| formula | symmetry | system | functional | remark | result | experiment |
|---|---|---|---|---|---|---|
| B<sub>6</sub>AlSb<sub>7</sub> | Cm | +1.2% strain applied along the [100] axis | PET-OMAD-S+D3(BJ) (machine-learned potential) | - | volume per atom 18.7 Å³ per atom | - |
| Rb<sub>2</sub>MnS<sub>2</sub> | Ibam | cell parameters taken from Rb<sub>2</sub>MnSe<sub>2</sub> | rVV10 | - | largest local spin magnetic moment μ<sub>spin</sub> 4.205 Bohr magnetons | - |
| 51R-SiC | R3m | +0.75% uniaxial strain along [0001] | r²SCAN+rVV10 | - | calculated minimum direct band gap 3.480 eV | unstrained SiC (cubic, F-43m): smallest direct gap = 6.0 eV (300 K) |
| K<sub>3</sub>GaS<sub>3</sub> | P2<sub>1</sub>/c | - | DFT (PBE) | - | crystallographic density D<sub>x</sub> 2.317 g cm⁻³; mean nearest-neighbour (NN) spacing 2.686 Å; unit-cell parameter a 7.860 Å; lattice constant b 12.91 Å; c lattice constant 10.12 Å; β angle of the conventional unit cell 127.8 degrees | - |
| Zr<sub>3</sub>SiO<sub>8</sub> | P-43m | - | DFT (r2SCAN) | - | volume per atom 10.6 Å³ per atom | - |
| Li<sub>2</sub>TaNbS<sub>6</sub> | R3 | - | HSE06@PBE | - | calculated band gap 1.77 eV | - |
| W<sub>3</sub>MoGeSi<sub>7</sub> | Cm | under biaxial strain of +1.2% in the (001) plane | DFT (r2SCAN) | - | unit-cell parameter a 8.586 Å; lattice constant b 3.265 Å; c lattice constant 12.42 Å; crystallographic density D<sub>x</sub> 9.141 g cm⁻³; mean nearest-neighbour (NN) spacing 2.606 Å; minimum first-shell distance around Ge 2.618 Å | - |
| MgHf<sub>11</sub>Si<sub>8</sub> | P4/m | - | PET-OMat-S (machine-learned potential) | - | G<sub>Hill</sub> 91.79 GPa; VRH Young's modulus 224.9 GPa; second-order elastic constant C<sub>11</sub> 264.4 GPa; second-order elastic constant C<sub>12</sub> 59.13 GPa; second-order elastic constant C<sub>13</sub> 92.66 GPa; second-order elastic constant C<sub>33</sub> 210.0 GPa | - |
| titanium tetrabromide (TiBr<sub>4</sub>) | C2/c | - | DFT (LDA) | - | calculated minimum direct band gap 1.715 eV | - |
| Cd2TeS | Cm | - | rev-vdW-DF2 | - | calculated band gap 0.60 eV | - |
| zinc metastannate (ZnSnO<sub>3</sub>) | Pca2<sub>1</sub> | - | PBE+D3(BJ) | doubtful: it includes the strain energy of another functional's geometry | heat of formation -1.57 eV atom⁻¹ | - |
| CSn<sub>2</sub>N<sub>4</sub> | Pm | - | HSE06@PBE | - | calculated minimum direct band gap 0.852 eV | - |
| SiNb<sub>2</sub>N<sub>3</sub> | P-3m1 | under biaxial strain of -3.6% in the (0001) plane | DFT (PBEsol) | - | density of states N(E) averaged over approximately E<sub>F</sub> ± 0.4 eV 0.289 states/eV per atom | - |
| Al<sub>6</sub>N<sub>5</sub>P | Cm | - | r²SCAN+D3(BJ) | doubtful | orientationally averaged effective hole mass (harmonic average) 0.403 m_e | - |
| GaAl<sub>2</sub>As<sub>3</sub> | P3m1 | +0.8% strain applied along the [1-100] axis | GW (G₀W₀@PBE) | - | calculated minimum direct band gap 1.886 eV | - |
| Ta<sub>6</sub>C<sub>5</sub> | C2/m | - | PET-OMat-S (machine-learned potential) | - | G<sub>Hill</sub> 152.1 GPa; VRH Young's modulus 382.4 GPa; Poisson's ratio from the Hill-averaged bulk and shear moduli 0.258; polycrystalline longitudinal sound velocity 5.713 km s⁻¹; speed of sound (shear waves, polycrystal) 3.265 km s⁻¹; Debye temperature derived from elastic moduli 470.2 K | - |
| tetragonal tungsten trioxide | P4/nmm | - | DFT (PBE) | - | total energy with respect to the Pm-3m structure -23.49 meV atom⁻¹ | - |
| LiSnO<sub>3</sub> | P4mm | - | DFT (r2SCAN) | - | volume per atom 13.2 Å³ per atom | - |
| Pb2ZnN2 | I4/mmm | at 10 GPa | DFT (PBE) | - | volume per atom 16.3 Å³ per atom | - |
| ordered Hf<sub>0.25</sub>Zr<sub>0.75</sub>Si | Pm | - | rev-vdW-DF2 | - | heat of formation -0.91 eV atom⁻¹ | - |
| Al<sub>3</sub>P<sub>2</sub>As | P3m1 | +1.5% strain applied along the [0001] axis | DFT (PBEsol) | - | lowest Γ-point phonon frequency excluding acoustic modes (imaginary reported as negative) 75.59 cm⁻¹ | - |
| SrPbTiSnO<sub>6</sub> | Pmm2 | under biaxial strain of +3% in the (001) plane | DFT (LDA) | doubtful | strain energy 21.51 meV atom⁻¹ | - |
| HfNb<sub>3</sub>N<sub>4</sub> | R-3m | - | DFT (r2SCAN) | - | density of states N(E) averaged over approximately E<sub>F</sub> ± 0.2 eV 0.381 states/eV per atom | - |
| Ti<sub>2</sub>HfCN<sub>2</sub> | C2/c | - | PET-MAD-S 1.6 (machine-learned potential) | - | volume per atom 10.6 Å³ per atom | - |
| ordered Si<sub>0.5</sub>Ge<sub>0.5</sub> | Imm2 | under biaxial strain of -1% in the (001) plane | DFT (PBE) | - | strain energy 2.534 meV atom⁻¹; avg. in-plane stress (+ = tension) -1.851 GPa | - |
| ordered MgS<sub>0.5</sub>Se<sub>0.5</sub> | P3m1 | under 4 GPa | HSE06@PBE | - | calculated band gap 4.01 eV | - |
| HfTa<sub>2</sub>ZrSi<sub>4</sub> | Pmm2 | under biaxial strain of +3% in the (001) plane | DFT (r2SCAN) | - | first-shell Hf bond distance (max.) 3.132 Å; out-of-plane strain normal to (001) -3.487 % | - |
| AgCuIn<sub>2</sub> | P4mm | - | rev-vdW-DF2 | - | volume per atom 20.0 Å³ per atom | - |
| HgZnSSe | P3m1 | - | DFT (PBEsol) | - | G<sub>Hill</sub> 20.78 GPa; VRH Young's modulus 56.06 GPa; second-order elastic constant C<sub>11</sub> 88.14 GPa; second-order elastic constant C<sub>12</sub> 49.25 GPa; second-order elastic constant C<sub>13</sub> 42.53 GPa | - |
| monoclinic Ge4SSeTe2 | Pm | under biaxial strain of -1% in the (010) plane | PET-MAD-S 1.6 (machine-learned potential) | - | volume per atom 25.5 Å³ per atom | - |
| LiMgAuSn | F-43m | - | DFT (r2SCAN) | - | volume per atom 18.3 Å³ per atom | volume = 16.89 Å³/atom (diffraction) |
| Ni<sub>3</sub>CuAl<sub>4</sub> | R-3m | under biaxial strain of +2% in the (0001) plane | rVV10 | doubtful | avg. in-plane stress (+ = tension) 6.170 GPa | - |